Calculated properties

Calculations on NaScHf2O6 (I-42m) (at 8 GPa) with PBE yield a hole effective mass mh* harmonically averaged over directions of 1.222 m_0.
Calculations on InGa3Al2N6 (Cm, No. 8) (+1.5% (010) biaxial strain) with PBEsol (remark: doubtful) yield a hole effective mass mh* harmonically averaged over directions of 0.589 m_0.
Calculations on ZnO (P63/mmc, No. 194) with LDA (VWN) (remark: doubtful: it includes the strain energy of another functional's geometry) yield an energy difference ΔE with respect to the wurtzite phase of 295.9 meV/atom.
Calculations on Cu2CoSnS4 (Fmm2, No. 42) (+1% (001) biaxial strain) with PBEsol yield a largest Cu–ligand distance in the first coordination shell of 2.270 Å and a perpendicular strain ε⊥ along the (001) normal of -1.358 %.
With PBE, we obtain for tetragonal ZrO2 (-0.75% (110) biaxial strain) a perpendicular strain ε⊥ along the (110) normal of 0.304 %.
Calculations on α-cristobalite SiO2 with r2SCAN (remark: doubtful: it includes the strain energy of another functional's geometry) yield a ΔE (vs. P6222 phase) of -2.16 meV/atom.
With SevenNet-0 (machine-learned potential), we obtain for GaH2F (P4/mmm, No. 123) a V/N of 11 Å3/atom.
Calculations on Fe2Co (I4/mmm, No. 139) with WC (remark: not the ground state) yield a total magnetic moment per atom of 1.6 Bohr magnetons per atom.
With revPBE, we obtain for MoP (P-6m2) (-3% biaxial strain in the (10-10) plane) a theoretical energy gap of 0.0 eV. Measurements on unstrained MoP (P-6m2) find a band gap of 0 eV (a metal, no gap).
With PBE, we obtain for SnSi2Ge3 (Imm2, No. 44) (+1.2% (001) biaxial strain) an a-axis length of 4.145 Å, a b-axis lattice constant of 12.43 Å, a lattice constant c of 5.757 Å, a density of 4.398 g/cm3, an avg. NN distance rNN of 2.475 Å and a distance from tin to the closest atom in its first coordination shell of 2.635 Å.
With LDA, we obtain for Ti2AgIn (P4mm, No. 99) (ε_[100] = -1%, uniaxial) (remark: without LO-TO splitting) a highest Γ-point phonon frequency of 272 cm⁻¹.
Calculations on HfTiZr2O8 (I-42m, No. 121) (+2.25% (001) biaxial strain) with r2SCAN yield a minimum optical phonon frequency ω_min at the Γ point (imaginary modes negative) of 86.88 cm⁻¹, an average high-frequency dielectric constant of 5.195, an isotropically averaged refractive index n(λ → ∞) of 2.279 and a double refraction (ne − no) of -0.175.